Te8O (space group C2) by GGA-PBEsol => harmonic mean of the directional hole effective masses 0.811 mₑ, Hill-averaged shear modulus G_H 17.53 GPa, Young's modulus (Voigt–Reuss–Hill average) 45.04 GPa, ν_H 0.285, longitudinal acoustic velocity (polycrystalline average) 2.973 km/s
FeLi2Se3 (space group Cm) by GGA-PBEsol => cell volume per atom 21 Å3/atom
Mg3CTe (space group Pm-3m), biaxial ε_∥ = -1.2%, (001) plane by GGA-PBEsol (remark: doubtful) => static dielectric constant ε_0 28
In2CaAsP (space group P63mc) by PBE+D4 (remark: doubtful: the gap is so narrow that the bands may be inverted) => conduction-band effective mass 0.04 mₑ
Pb2BiNbO6 (space group Pmm2) by rVV10 => ΔE_f -1.8 eV atom⁻¹
wurtzite CdTe, biaxial ε_∥ = +1%, (0001) plane by GGA-PBEsol => calculated band gap 0.7 eV; vs experiment: CdTe (P63mc): band gap 1.47 eV (film, UV-Vis absorption)
ZnMgSiGeO6 (space group R3), +3% biaxial (0001) strain at constant perpendicular cell length by GGA-PBE (remark: doubtful) => harmonic mean of the directional hole effective masses 3.757 mₑ, total energy per atom referenced to zero strain 25.91 meV atom⁻¹
Ti2CaBaO6 (space group P4/mmm), -1% [110] uniaxial strain by GGA-PBEsol => total energy per atom referenced to zero strain 1.168 meV atom⁻¹, σ (uniaxial, tension positive) -2.925 GPa
Sn4CuAgNi2 (space group P2/m) by WC => N(E) within ~0.2 eV of E_F 0.409 states/eV per atom
ordered EuS0.5Te0.5 (space group P4/mmm) by GGA-PBE => magnetization M 3.5 μ_B/atom
NiTaSi (space group F-43m) by AM05 (remark: without LO-TO splitting) => top zone-centre optical mode 319 cm-1
monoclinic ZrO2 (space group P21/c) by vdW-DF-cx => conduction-band effective mass 1.40 mₑ
Ti2TaBa3O9 (space group Cmmm) by SevenNet-l3i5 (machine-learned potential) => ΔE_f -3.0 eV atom⁻¹
Cr5Ta5N12 (space group P321) by r2SCAN+rVV10 => N(E) within ~0.4 eV of E_F 0.251 states/eV per atom, spin polarization ratio near the Fermi energy 58.43 %, largest atomic spin magnetic moment 2.229 Bohr magnetons
In6GaP7 (space group R3m) by SevenNet-0 (machine-learned potential) => ΔE_f -0.2 eV atom⁻¹
Co4MoNb (space group F-43m) by AM05 (remark: doubtful: it includes the strain energy of another functional's geometry) => ΔE_f -0.1 eV atom⁻¹
Ti2WTaSi4 (space group Pmm2), biaxial ε_∥ = -1%, (100) plane by GGA-PBEsol => cell volume per atom 15 Å3/atom
Zn2AgLi (space group Fm-3m) by GGA-PBEsol => N(E) within ~0.2 eV of E_F 0.254 states/eV per atom, average v_F 12.52 10⁵ m/s
CoCdO3 (space group P4/mmm), at 6 GPa by PET-OMat-S (machine-learned potential) => cell volume per atom 10 Å3/atom
SnVSe4, 2D form by GGA-PBEsol => N(E) within ~0.2 eV of E_F 0.472 states/eV per atom
Mo (space group Im-3m) by r²SCAN => bulk modulus K 275 GPa; vs experiment: bulk modulus 260.7 GPa (ultrasonic interferometry)
SnAg3 (space group Pm-3m) by LDA => bulk modulus K 116 GPa
CaPbTi2O6 (space group I-42m) by GGA-PBE => ΔE_f -2.7 eV atom⁻¹
MnCl3, 2D form, cell parameters taken from TiCl3 by LDA => magnetization M 1.0 μ_B/atom
BaYMn2O5 (space group P4/mmm), spins ferromagnetic by LAK => magnetization M 1.0 μ_B/atom; vs experiment: BaYMn2O5 (P4/nmm): saturation moment per atom 0.1056 μB (powder, magnetization)
Fe4TaHf (space group P63mc) by GGA-PBE => ΔE_f -0.3 eV atom⁻¹
ordered In0.5Ga0.5As (space group Cm) by GGA-PBEsol => shortest As–neighbor distance in the first coordination shell 2.448 Å, longest center-to-vertex distance in the As coordination polyhedron 2.637 Å
Sn2SrPbO6 (space group P-6m2) by SevenNet-l3i5 (machine-learned potential) => ΔE_f -1.5 eV atom⁻¹
MnW (space group Pm-3m) by r²SCAN (remark: not the ground state; doubtful) => magnetization M 0.6 μ_B/atom
BiLaSe2Cl2 (space group P4mm) by PW91 => harmonic mean of the directional hole effective masses 1.125 mₑ
TiFeO4 (space group C222), +1.5% uniaxial strain along [110] by GGA-PBE => magnetization M 0.0 μ_B/atom
WSeTe (space group P63mc), biaxial ε_∥ = -1.5%, (0001) plane by PBE+D3(BJ) => total energy per atom referenced to zero strain 6.193 meV atom⁻¹, mean in-plane stress σ_∥ (positive = tensile) -3.100 GPa